Calculated properties

GGA-PBE predicts that SnNbGe2 (space group P-4m2) has a bulk modulus K of 55 GPa.

PET-OMAD-S (machine-learned potential) predicts that PbSi₅Ge₅C (space group Cm, #8) has a bulk modulus K of 77 GPa.

PET-OMAD-S (machine-learned potential) predicts that Mg₂Zn₂STe₃ (space group Pm, #6) has a bulk modulus K of 44 GPa.

PET-OMat-S (machine-learned potential) predicts that L21 MnCo₂Ge has a bulk modulus K of 201 GPa.

PET-OMat-S (machine-learned potential) gives FeCo2NiB4 (space group Pm) a bulk modulus K of 282 GPa.

GGA-PBE gives GeTiO₃ (space group Pm3̄m, #221) (at p = 3 GPa) a bulk modulus K of 193 GPa.

r²SCAN predicts that YScGaN₃ (space group P3m1, #156) has a bulk modulus K of 197 GPa.

MACE-MPA-0 (machine-learned potential) gives PtNi₃GeSi₃ (space group Pm, #6) a bulk modulus K of 157 GPa.

GGA-PBE gives CaF2-type PtGa₂ (in the PtAl₂ lattice) a bulk modulus K of 136 GPa.

GGA-PBEsol predicts that rock-salt AlAs has a bulk modulus K of 90 GPa. In the lab, AlAs (zincblende, F-43m) shows a bulk modulus of 77 GPa.

PET-MAD-S 1.6 (machine-learned potential) predicts that Zn₄Sb₂S (space group P4/mmm, #123) has a bulk modulus K of 61 GPa.

MACE-MPA-0 (machine-learned potential) predicts that In₆PAs₅ (space group Pm, #6) has a bulk modulus K of 55 GPa.

SevenNet-l3i5 (machine-learned potential) predicts that Sc₂GeSiO₇ (space group Cm, #8) has a bulk modulus K of 147 GPa.

SevenNet-l3i5 (machine-learned potential) gives Zn₂HfGeO₆ (space group R3, #146) a bulk modulus K of 190 GPa.

GGA-PBEsol gives Na (space group I4/mmm, #139) a bulk modulus K of 8 GPa. In experiments on Na (bcc, Im-3m), the bulk modulus is 6.4 GPa.

PET-OMat-S (machine-learned potential) predicts that PtPdGeSi (space group Pmn21) has a bulk modulus K of 145 GPa.

GGA-PBE gives VHfCN (space group P4/mmm, #123) a bulk modulus K of 254 GPa.

rev-vdW-DF2 predicts that fcc Ag has a bulk modulus K of 100 GPa. In experiments on it, the bulk modulus is 102 GPa (fcc, 298 K, from elastic constants).

GGA-PBE predicts that fluorite-type PtAl₂ has a bulk modulus K of 129 GPa.

SevenNet-l3i5 (machine-learned potential) predicts that Sr₂ZrNbO₆ (space group P4/mmm, #123) has a bulk modulus K of 155 GPa.

MACE-MPA-0 (machine-learned potential) gives FeCoNi₂ (space group Pmm2, #25) a bulk modulus K of 194 GPa.

MACE-MPA-0 (machine-learned potential) gives BaAl₂HfO₆ (space group P4/mmm, #123) a bulk modulus K of 180 GPa.

GGA-PBEsol predicts that Cs₂HgS (space group Fm3̄m, #225) has a bulk modulus K of 18 GPa.

rigid-ion Morse (force field) gives Mg₂TiZrO₆ (space group R3, #146) a bulk modulus K of 155 GPa.

SevenNet-0 (machine-learned potential) predicts that Sc₂InGaS₆ (space group R3, #146) has a bulk modulus K of 76 GPa.

MACE-MPA-0 (machine-learned potential) gives MgZnGe₂O₆ (space group R3, #146) a bulk modulus K of 159 GPa.

PET-OMat-S (machine-learned potential) gives Ru₂FePb (space group Fm3̄m, #225) a bulk modulus K of 189 GPa.

PET-OMAD-S (machine-learned potential) predicts that Cd8SSeTe6 (space group Pmm2) has a bulk modulus K of 43 GPa.

r²SCAN predicts that La₂O₃ (space group P4̄m2, #115) has a bulk modulus K of 95 GPa. Experimentally, La2O3 (P-3m1) has a bulk modulus of 102 GPa (powder, high-pressure X-ray diffraction).

r²SCAN gives vacancy-ordered double perovskite Cs₂ZrI₆ a bulk modulus K of 10 GPa.

PBE+D3(BJ) predicts that In4Se3S (space group P3m1) has a bulk modulus K of 29 GPa.

PBE+D3(BJ) predicts that AgGaO₂ (space group P4/mmm, #123) has a bulk modulus K of 111 GPa. As measured, AgGaO2 (3-layer polytype, R-3m) has a bulk modulus of 169 GPa (powder, synchrotron XRD to 9.7 GPa).